formula  symmetry  system  functional  remark  calculated lowest direct band-gap energy E$_{dir}$ [eV]  experiment
InAs(001)  Pa$\bar{3}$, no. 205  11.1 Å thick layer  HSE06  -  0.867  bulk InAs (F-43m): band gap = 0.36 eV
Cd$_4$ZnTe$_5$  Imm2, no. 44  -  GGA-PBE  -  0.659  Cd0.8Zn0.2Te (alloy, F-43m): optical gap = 1.57 eV (300 K, transmission cut-on energy, optical transmission)
ferroselite (FeSe$_2$)  -  (010) surface, 14.5 Å thick layer  HSEsol  doubtful  1.270  -
α-KHF$_2$  -  -  PBE0@PBE  -  10.25  -
SnSi$_2$Ge$_3$(11$\bar{2}$0)  P3m1, no. 156  4.1 Å thick hydrogen-passivated film  r²SCAN  -  2.299  -
scheelite-type SrMoO$_4$(001)  I4$_1$/a, no. 88  9.1 Å thick layer  HSE06@PBE  -  5.508  -
Ge$_3$C(11$\bar{2}$0)  R3m, no. 160  3.7 Å thick layer  GGA-PBEsol  -  0.699  -
hexagonal CdTe  P6$_3$mc, no. 186  -  HSE06@PBE  -  1.615  CdTe (P63mc): band gap = 1.47 eV (film, UV-Vis absorption)
MgCdSe$_2$(110)  I$\bar{4}$2d, no. 122  6.4 Å thick layer  PBE0@PBE  -  3.652  -
NaH(001)  Fm$\bar{3}$m, no. 225  16.8 Å thick layer  HSE06@PBE  -  4.722  -
LiAuO  I4/mmm  -  rev-vdW-DF2  -  1.496  -
wurtzite SiGe  -  -  r²SCAN  -  0.771  -
InGaPAs  R3m  (11-20) surface, 4.1 Å film  HSE06@PBE  -  2.548  -
4H-PbI$_2$  P6$_3$mc, no. 186  -  GLLB-SC  -  3.785  PbI2 (P63mc): band gap = 2.39 eV (film, differential reflectance)
tetragonal HfO$_2$(100)  -  3.6 Å thick layer  HSE06@PBE  -  5.726  bulk HfO2 (monoclinic, P21/c): smallest direct gap = 5.61 eV (powder, 300 K, diffuse reflectance)
Na$_3$Li$_3$Cl$_4$I$_2$  P2/m, no. 10  -  HSE06@PBE  -  3.969  -
Ba$_2$Te$_3$  I4$_1$md, no. 109  -  HSE06  -  0.775  -
α-quartz GeO2  P3221  -  LDA  -  3.306  band gap = 6.6 eV (hexagonal, quartz type)
LaNbO4  I41/a  (001) surface, 5.7 Å film  HSE06@PBE  -  6.247  bulk LaNbO4 (monoclinic fergusonite, C2/c): band gap = 4.35 eV (powder, UV-vis diffuse reflectance)
Zn$_2$SeTe(11$\bar{2}$0)  R3m, no. 160  8.4 Å thick layer  PW91  -  1.653  bulk ZnSe0.5Te0.5 (alloy, F-43m): band gap = 2.3 eV
LuOF  R-3m  (0001) surface, 12.4 Å film  HSE06@PBE  -  6.549  -
ilmenite-type KSbO$_3$(10$\bar{1}$1)  -  18.2 Å thick layer  PBE0  -  5.039  -
InGaAlP$_3$(010)  Imm2, no. 44  5.9 Å thick layer  HSE06@PBE  -  1.467  -
2H-SnS$_2$  P$\bar{3}$m1, no. 164  freestanding sheet, 3L  PBE+D3(BJ)  -  1.680  bulk SnS2 (CdI2 type (C6), P-3m1): smallest direct gap = 2.88 eV (direct transition, optical absorption)